DFT results

[r2SCAN meta-GGA] orthorhombic Nb3N5 (Cmcm): magnetization M = 0.00 μ_B/atom
[DFT (PBE)] triclinic PbAl2O4 (P1): E_form = -2.43 eV/atom
[HSEsol] BiCuTeBr2 (P3m1): calculated Eg^dir = 1.63 eV, calculated Eg (with SOC) = 0.67 eV, ρ = 6.18 g/cm^3, decomposition energy (negative if stable) = 35 meV atom⁻¹
[r2SCAN meta-GGA] hexagonal AuOs3O9 (P6/mmm): magnetization M = 0.00 μ_B/atom
[r2SCAN meta-GGA] monoclinic SrSiOS2 (P21): magnetization M = 0.00 μ_B/atom
[r2SCAN+rVV10] rhombohedral Cu2MnTe2 (R-3m): E_form = -0.22 eV/atom
[r2SCAN meta-GGA] orthorhombic PtBe2 (Cmcm): cell volume per atom = 10.6 A^3/atom
[HSE06 hybrid DFT] MnGeN2 (Pna21): calculated energy band gap = 2.81 eV [experimental value: band gap = 2.5 eV (powder, diffuse reflectance)]